DFT results

PBEsol run on CuDy₂O₄ (Cmce, orthorhombic) finished: formation energy from the elements = -2.79 eV/atom
r2SCAN+rVV10 run on Au₂AgRbTe₂ (Cmme, orthorhombic) finished: formation energy from the elements = -0.38 eV/atom
r2SCAN+rVV10 run on AuAgK₂Br₆ (P2₁/c, monoclinic) finished: formation energy from the elements = -0.98 eV/atom
r2SCAN run on ScWB4 (P6/mmm) finished: formation energy from the elements = -0.63 eV/atom
r2SCAN+rVV10 run on CuCl2·2H2O (Pmna) finished: formation energy from the elements = -0.98 eV/atom [experiment: formation enthalpy -196.3 kcal/mol for CuCl2(H2O)2 (298.15 K)]
r2SCAN+D4 run on VOF3 (Cmcm) finished: formation energy from the elements = -2.81 eV/atom
PBE run on Tl₂TeCl₆ (Fm3̄m, cubic) finished: formation energy from the elements = -0.86 eV/atom
PBE run on T′-PdLa₂O₄ (I4/mmm, tetragonal) finished: formation energy from the elements = -2.56 eV/atom
r2SCAN+rVV10 run on Mg3SbAs (P63mc) finished: formation energy from the elements = -0.62 eV/atom
r2SCAN run on WCrCa₂O₆ (P2₁/c, monoclinic) finished: formation energy from the elements = -2.80 eV/atom
r2SCAN run on FeNb₂B₂ (P4/mbm, tetragonal) finished: formation energy from the elements = -0.66 eV/atom
r2SCAN+U run on Co₂Li₅F₁₂ (C2, monoclinic) finished: formation energy from the elements = -2.60 eV/atom
PBE run on PbBr2 (Cmce) finished: formation energy from the elements = -0.94 eV/atom [experiment: PbBr2 (Pnma): formation enthalpy -278.7 kJ/mol, or -0.9628 eV/atom (standard enthalpy quoted from a thermochemical table)]
PBE run on Pt₄CeB (P6/mmm, hexagonal) finished: formation energy from the elements = -0.76 eV/atom
r2SCAN+U run on InMnO₃ (P6₃cm, hexagonal) finished: formation energy from the elements = -1.98 eV/atom
r2SCAN run on GdCr2B6 (Immm) finished: formation energy from the elements = -0.54 eV/atom
r2SCAN run on V₂CN (P4/mmm, tetragonal), spin-restricted finished: formation energy from the elements = -0.85 eV/atom
PBEsol run on Pa₂GeAs₂ (P4/nmm, tetragonal) finished: formation energy from the elements = -0.85 eV/atom
r2SCAN+rVV10 run on GaBi₂Te₃Cl₃ (R3̄, rhombohedral), spin-restricted finished: formation energy from the elements = -0.71 eV/atom
r2SCAN+rVV10 run on HgSnTeO6 (P42nm) finished: formation energy from the elements = -1.17 eV/atom
r2SCAN run on Pd₂Ca (P6₃/mmc, hexagonal) finished: formation energy from the elements = -0.69 eV/atom
r2SCAN+rVV10 run on cubic ScK₃F₆ finished: formation energy from the elements = -3.55 eV/atom
r2SCAN run on AlFe₈Sc₃ (P3m1, trigonal) finished: formation energy from the elements = -0.14 eV/atom
r2SCAN+rVV10 run on U₅O₁₃ (P2/m, monoclinic) finished: formation energy from the elements = -3.36 eV/atom